DFT results

When a two-dimensional structure of In<sub>8</sub>SSe<sub>5</sub>Te<sub>2</sub> (in-plane uniaxial ε = +3%, ⊥ shortest lattice translation) is calculated with DFT (PBEsol), the average electron effective mass is 0.17 m_e. We ran PET-OMat-S (machine-learned potential) on gamma AlTi (remark: without LO-TO splitting) and found that its highest phonon wavenumber at q = 0 (without LO–TO splitting) is 290 1/cm. When hexagonal GePd<sub>6</sub>Si<sub>2</sub> (P-62m) is calculated with SevenNet-0 (machine-learned potential), the V/N is 15.0 Å³/atom. We ran DFT (LDA) on monoclinic S<sub>8</sub>Ti<sub>2</sub>VZr (P2/m) (remark: doubtful: it includes the strain energy of another functional's geometry) and found that its E<sub>f</sub> is -1.40 eV per atom. As measured, N4Sn3 (γ, spinel, Fd-3m) has a density of 7.42 g/cm³. We ran DFT (PBEsol) on β-N<sub>4</sub>Sn<sub>3</sub> and found that its unit cell dimension a is 8.833 Å, its c is 3.435 Å, its calculated density is 5.897 g/cc and its ⟨d<sub>NN</sub>⟩ is 2.030 Å. When ScAl2Sb3 (P-6m2) is calculated with DFT (PBEsol), the density of states within about 0.2 eV of the Fermi energy is 0.462 states/eV per atom. When tetragonal AlCdS<sub>4</sub>Sb (I-4) is calculated with DFT (PBEsol), the theoretical VBM–CBM gap is 0.86 eV. We ran DFT (PBE) on AlBN2 (P3m1) (-2.4% biaxial strain in the (0001) plane) and found that its static dielectric constant is 9.8. We ran DFT (PBEsol) on rhombohedral N<sub>5</sub>Sc<sub>4</sub>Y (R-3m) (ε<sub>biax</sub> = -1.6% in the (10-10) plane) and found that its V/N is 11.5 Å³/atom. When A-type O<sub>3</sub>Y<sub>2</sub> (ε<sub>biax</sub> = +3% in the (11-20) plane) is calculated with MACE-MPA-0 (machine-learned potential), the strain energy is 14.11 meV per atom and the mean in-plane stress (negative in compression) is 5.361 GPa. We ran DFT (PBEsol) on Zn2AsH (P4/mmm) and found that its calculated density is 6.172 g/cc, its ⟨d<sub>NN</sub>⟩ is 2.139 Å, its unit cell dimension a is 3.928 Å, its c is 3.604 Å and its Zn-site bond length averaged over the 2 nearest neighbours is 1.964 Å. We ran MACE-MPA-0 (machine-learned potential) on orthorhombic Cd<sub>2</sub>Pb<sub>2</sub>SeTe<sub>3</sub> (Pmmm) (remark: without LO-TO splitting) and found that its highest phonon wavenumber at q = 0 (without LO–TO splitting) is 130 1/cm. We ran DFT (PBEsol) on trigonal Ga<sub>2</sub>InP<sub>3</sub> (P3m1) and found that its E<sub>f</sub> is -0.30 eV per atom. Measurements on CdI2 (phase not stated) find a formation enthalpy of -48.4 kcal/mol (298 K). We ran r2SCAN+D4 on rhombohedral CdI<sub>2</sub> (R3m) (remark: doubtful: it includes the strain energy of another functional's geometry) and found that its E<sub>f</sub> is -0.94 eV per atom. When a two-dimensional structure of Hf<sub>3</sub>S<sub>2</sub>Se<sub>2</sub>Te<sub>2</sub> (strained +1% along both in-plane axes) is calculated with DFT (PBEsol) (remark: doubtful), the density of states within about 0.2 eV of the Fermi energy is 0.137 states/eV per atom. We ran DFT (PBE) on InGaNSb (R3m) (+1.6% biaxial strain in the (10-10) plane) and found that its V/N is 22.8 Å³/atom. When Ca2AgSn (Amm2) is calculated with DFT (r2SCAN), the density of states within about 0.2 eV of the Fermi energy is 0.412 states/eV per atom and the avg. Fermi velocity v<sub>F</sub> is 4.744 10⁵ m/s. We ran DFT (PBEsol) on SbTe (P63/mmc) (started as NiAs type) and found that its E<sub>f</sub> is 0.06 eV per atom. We ran MACE-MPA-0 (machine-learned potential) on monoclinic Ge<sub>2</sub>O<sub>8</sub>SiSn (C2) (remark: without LO-TO splitting) and found that its highest phonon wavenumber at q = 0 (without LO–TO splitting) is 988 1/cm. We ran DFT (PBE) on monoclinic Au<sub>7</sub>InO<sub>4</sub> (C2/m) (ε<sub>biax</sub> = +3% in the (100) plane) and found that its strain energy is 2.323 meV per atom and its mean in-plane stress (negative in compression) is 0.657 GPa. When a two-dimensional structure of Fe<sub>2</sub>PSbSe<sub>6</sub> is calculated with hybrid DFT (HSE06), the largest single-site spin moment (m<sub>max</sub>) is 1.427 μB. We ran DFT (PBEsol) on Ge3CO8 (C2) (on the lattice of Si3CO8) and found that its bulk modulus is 46 GPa. We ran PBE+D3(BJ) on tetragonal BrCuI (P-4m2) and found that its calculated density is 5.322 g/cc, its ⟨d<sub>NN</sub>⟩ is 2.458 Å, its unit cell dimension a is 3.805 Å, its c is 11.65 Å and its Cu-site bond length averaged over the 4 nearest neighbours is 2.458 Å. When CeBiSe2Cl2 (P4mm) is calculated with PBE+D3(BJ), the calculated density is 6.559 g/cc, the ⟨d<sub>NN</sub>⟩ is 2.822 Å, the unit cell dimension a is 4.312 Å, the c is 7.870 Å and the Ce-site bond length averaged over the 9 nearest neighbours is 3.002 Å. When LiAgCl2 (R-3m) (+1.6% uniaxial strain along [1-100]) is calculated with SevenNet-l3i5 (machine-learned potential), the V/N is 20.0 Å³/atom. We ran DFT (r2SCAN) on monoclinic Bi<sub>2</sub>CoO<sub>6</sub>Ru (C2/m) (pressurized to 3 GPa) and found that its unit cell dimension a is 5.709 Å, its b-axis lattice constant is 5.344 Å, its c is 7.986 Å, its calculated density is 9.187 g/cc, its ⟨d<sub>NN</sub>⟩ is 2.009 Å and its Co-site bond length averaged over the 6 nearest neighbours is 1.973 Å. We ran SevenNet-0 (machine-learned potential) on AuGaSeTe (R3m) and found that its bulk modulus is 44 GPa. We ran HSE06@PBE on brucite (H<sub>2</sub>MgO<sub>2</sub>) and found that its theoretical VBM–CBM gap is 6.35 eV. We ran PET-OMat-S+D3(BJ) (machine-learned potential) on zinc-blende HfC (F-43m) (+3% uniaxial strain along [001]) and found that its strain energy is 3.672 meV per atom and its σ<sub>uniaxial</sub> (tensile > 0) is 2.808 GPa. We ran AM05 on PbSnSSe (Pmm2) (-4.5% uniaxial strain along [001]) and found that its theoretical VBM–CBM gap is 0.00 eV. Experiment gives Al2GaN3 (alloy, P63mc) a band gap of 4.87 eV (film, optical transmittance and reflectance). We ran DFT (r2SCAN) on monoclinic Al<sub>2</sub>GaN<sub>3</sub> (Cm) (Cm-ordered, unlike-pair fraction 39%) and found that its theoretical VBM–CBM gap is 3.83 eV. When monoclinic Cu<sub>2</sub>InO<sub>4</sub>Sc (C2/m) (ε<sub>biax</sub> = -2% in the (001) plane) is calculated with DFT (LDA), the unit cell dimension a is 11.25 Å, the b-axis lattice constant is 3.159 Å, the c is 5.696 Å, the calculated density is 5.795 g/cc, the ⟨d<sub>NN</sub>⟩ is 1.867 Å and the shortest center-to-vertex distance in the In coordination polyhedron is 2.134 Å.